1. Zr₆RhSn (Pm-3, No. 200), neutral Zr_Sn center, supercell of 32 atoms: r²SCAN+SOC density of states N(E) averaged over approximately E_F ± 0.4 eV 1.146 states/eV per atom
2. Ti₃IrCo₂ (P-3m1, No. 164), Mn_Co center (site 2 of 3), 1 out of 12: r²SCAN density of states N(E) averaged over approximately E_F ± 0.4 eV 0.549 states/eV per atom, spin polarisation of the electronic states near the Fermi level 58.23 %, total spin moment per cell 14.21 μ_B, maximum local spin moment 1.582 μ_B
3. Ba₂CuO₄ (I4/mmm, No. 139), Ag_Cu center, 1 out of 5: HSE (remark: doubtful: the cells may differ in a second way, such as a distortion that only some of them made, so their differences needn't come from the stated change) density of states N(E) averaged over approximately E_F ± 0.4 eV 0.104 states/eV per atom
4. rock salt yttrium monoselenide, S_Se center, 1 out of 27: GGA-PBEsol density of states N(E) averaged over approximately E_F ± 0.4 eV 0.447 states/eV per atom
5. YRhAuAg (Pmmm), Li substituting for Ag, 1 in 8: r²SCAN-L (remark: doubtful) density of states N(E) averaged over approximately E_F ± 0.4 eV 0.244 states/eV per atom
6. Hf₂MnPd₉ (P4/mmm, No. 123), Nb_Hf center, 1 out of 4: r²SCAN density of states N(E) averaged over approximately E_F ± 0.4 eV 0.334 states/eV per atom, spin polarisation of the electronic states near the Fermi level 8.38 %, total spin moment per cell 9.075 μ_B, maximum local spin moment 4.370 μ_B
7. AlB2-type manganese diboride (P6/mmm, No. 191): HSE (remark: not the ground state; doubtful: it relaxed to a cell whose proportions differ from the given one's by over 8%) density of states N(E) averaged over approximately E_F ± 0.4 eV 0.272 states/eV per atom, spin polarisation of the electronic states near the Fermi level 22.35 %, maximum local spin moment 3.988 μ_B; vs experiment: ordered moment 2.6 μB (powder, for Mn, neutron diffraction)
8. BaIrO3 (C2/c): r²SCAN density of states N(E) averaged over approximately E_F ± 0.4 eV 0.588 states/eV per atom